DFT results

HSE06@PBE gives ordered In0.4Ga0.4Al0.2As (Cm) a calculated widest band gap in the vicinity of the Fermi level of 0.952 eV and a calculated ε(lowest unoccupied) − ε(highest occupied) of 0.952 eV. Experiment gives BaZr0.5Sn0.5O3 (alloy, Pm-3m) a band gap of 4.2 eV (UV-vis diffuse reflectance at room temperature). PW91 gives Ba2ZrSnO6 (Fm-3m) a calculated widest band gap in the vicinity of the Fermi level of 3.616 eV and a calculated ε(lowest unoccupied) − ε(highest occupied) of 3.616 eV.